Formula & Symmetry & Functional & Remark & Volume [Å³ per atom] & observed \\
\hline
NbSe2Cl2 & P-1 & HSE06+D3 & - & 24.0 & volume = 23.68 Å³/atom (diffraction) \\
Ti3Sb & Pm-3m & GGA-PBEsol & - & 17.2 & Ti3Sb (Pm-3n): volume = 17.76 Å³/atom (diffraction) \\
ordered Pt2Al2.5In0.5 & Cm & r²SCAN & - & 16.6 & - \\
Cu2In2Sb & C2/m & GGA-PBEsol & - & 20.2 & - \\
2H-Si0.5Ge0.5 & - & GFN1-xTB (tight binding) & - & 23.2 & - \\
La2CuNiRu2Ge4 & C222 & r2SCAN+rVV10 & - & 18.1 & - \\
Ca3Sn & P63/mmc & PET-MAD-S 1.6 (machine-learned potential) & - & 31.2 & - \\
ScCuSnS3 & Cmc21 & MACE-MPA-0 (machine-learned potential) & - & 20.8 & - \\
BaS2 & C2/c & LDA & - & 27.5 & volume = 29.04 Å³/atom (diffraction) \\
Ba2Pb6Se5S3 & I4/mmm & HSE06 & - & 30.1 & - \\
ordered SnS0.5Te0.5 & Pmc21 & SCAN+rVV10 & - & 28.7 & - \\
cadmium metastannate & R3c & MACE-MPA-0 (machine-learned potential) & - & 12.8 & - \\
Rh3Pd & P4/mmm & GGA-PBEsol & - & 13.8 & - \\
Ag & Fm-3m & PET-OMat-S (machine-learned potential) & - & 17.9 & volume = 16.87 Å³/atom (diffraction) \\
β-silver cadmium iodide & I-42m & HSE06 & - & 40.0 & - \\
Ca4S3 & R-3m & SevenNet-0 (machine-learned potential) & - & 26.9 & - \\
ordered CuI0.75Cl0.25 & P-43m & SevenNet-0 (machine-learned potential) & - & 25.8 & - \\
ordered HfTe1.5Se2.5 & Pm & r2SCAN+SOC & - & 27.8 & - \\
ordered Sr3Al0.5Ga1.5As4 & P1 & HSE06 & - & 27.1 & - \\
Hf5ZrS2Se10 & P1 & r2SCAN+D3(BJ) & - & 24.7 & - \\
LaScIn & P4/nmm & PET-OMAD-S (machine-learned potential) & - & 28.7 & - \\
Ti8Nb & I4/mmm & PET-MAD-S 1.6 (machine-learned potential) & doubtful: it relaxed to a cell whose proportions differ from the given one's by over 8% & 17.6 & - \\
NdSbTe & P4/nmm & r²SCAN & - & 30.0 & - \\
InAlGaP2As & C2 & GGA-PBEsol & - & 22.7 & - \\
ThCu2P2 & P-3m1 & SevenNet-l3i5 (machine-learned potential) & - & 18.1 & volume = 18.18 Å³/atom (diffraction) \\
Ba6Sr8Ca & R-3 & GGA-PBEsol & - & 54.5 & - \\
Y2NbVSe8 & I-4 & LDA & - & 24.3 & - \\
MoVS3Se & Cm & r2SCAN+D3(BJ) & - & 18.1 & - \\
CsBiSTe & R3m & r²SCAN & - & 35.8 & - \\
Ca4Pd3Cu & Pmm2 & r²SCAN & - & 23.5 & - \\
Na2ThAs2 & P-3m1 & HSE06 & - & 26.3 & - \\
MgCd2Se3 & P-3m1 & r²SCAN & - & 22.2 & - \\